DFT results

Li8SiO6 (P63cm), +1.5% shear strain between [11-20] and [1-100]
functional: GGA-PBEsol
E_strain: 0.336 meV per atom
τ: 0.831 GPa

LaCuAl3 (I4mm), on the lattice of LaAuAl3
functional: RPBE
density of states within about 0.2 eV of the Fermi energy: 0.302 states/eV per atom

NaIn (R-3m)
functional: GGA-PBEsol
calculated Eg: 0.00 eV

ScInGa2O6 (P-3m1)
functional: GW (G0W0 from PBE)
calculated minimum direct band gap: 3.849 eV

Na2MnF4 (I4/mmm)
functional: GGA-PBEsol
volume per atom: 14.3 Å3/atom

HfSeTe, 2D form
functional: RPBE
calculated Eg: 0.15 eV

WSTe (P-6m2)
functional: PET-MAD-S 1.6+D3(BJ) (machine-learned potential)
lowest optical phonon frequency at Γ (imaginary shown as negative): 20.07 cm^-1

TiSiC2 (P63mc)
functional: GGA-PBEsol
CBM effective mass: 0.36 m_e

LuYO3 (P3m1)
functional: GGA-PBEsol
remark: without LO-TO splitting
top zone-centre optical mode: 524 cm^-1

AuPd2NiSi4 (Pm)
functional: GGA-PBEsol
E_form: -0.41 eV/atom

Ga2ScBN4 (P3m1), on the lattice of Ga2AlBN4
functional: rev-vdW-DF2
calculated Eg: 1.82 eV

TaNbC (P-3m1)
functional: GGA-PBE
remark: without LO-TO splitting
top zone-centre optical mode: 626 cm^-1

alpha-NaH2N, +1.5% uniaxial strain along [001]
functional: GGA-PBEsol
CBM effective mass: 0.43 m_e

high quartz (silicon(IV) oxide), +1.5% biaxial strain in the (0001) plane
functional: GW (G0W0 from PBE)
calculated Eg: 8.62 eV
experimental value: unstrained SiO2 (hexagonal, P3121): band gap 8.9 eV (direct)

CaGeO3 perovskite (Pnma)
functional: MACE-MPA-0 (machine-learned potential)
volume per atom: 10.8 Å3/atom
experimental value: volume 10.32 Å³/atom (diffraction)

MnLaYO4 (I4mm)
functional: LDA
density of states within about 0.2 eV of the Fermi energy: 0.345 states/eV per atom
spin polarization P close to the Fermi level: -55.13 %
maximum spin magnetic moment on a single atom: 3.583 μ_B

Fe2Bi3O7 (Cc)
functional: PBE+U
E_form: -1.56 eV/atom

LaSnAlTiO6 (F-43m), -3.6% uniaxial strain along [001]
functional: HSE06
calculated Eg: 2.64 eV

CaTi2O4 (Cmcm), +0.8% uniaxial strain along [010]
functional: GFN1-xTB (tight binding)
volume per atom: 7.6 Å3/atom
experimental value: unstrained CaTi2O4 (Cmcm): volume 10.87 Å³/atom (diffraction)

Co3Ge2 (P-6m2), +1.5% uniaxial strain along [0001], other dimensions held
functional: GGA-PBEsol
nearest-neighbor distance averaged over all atoms: 2.328 Å
d_min(Co–first shell): 2.242 Å
largest Co–ligand distance in the first coordination shell: 2.571 Å

bismuth selenide chloride (BiSeCl) (Pnma), +3.38% shear strain between [010] and [001]
functional: GGA-PBE
harmonic mean of the directional hole effective masses: 1.003 m_e

pyrochlore Cd2Re2O7
functional: GGA-PBEsol
magnetic moment: 0.08 μB/atom

Sc2GaAlO6 (Cm), -2% uniaxial strain along [010]
functional: r²SCAN
largest Sc–ligand distance in the first coordination shell: 2.233 Å
mean transverse normal strain: 0.417 %

simple cubic arsenic
functional: SevenNet-0 (machine-learned potential)
longitudinal sound speed in the polycrystalline material: 4.813 km/s
polycrystalline shear wave velocity: 2.803 km/s
ΘD (elastic): 339.2 K
experimental value: As (phase not stated): Debye temperature 282 K (low temperature limit)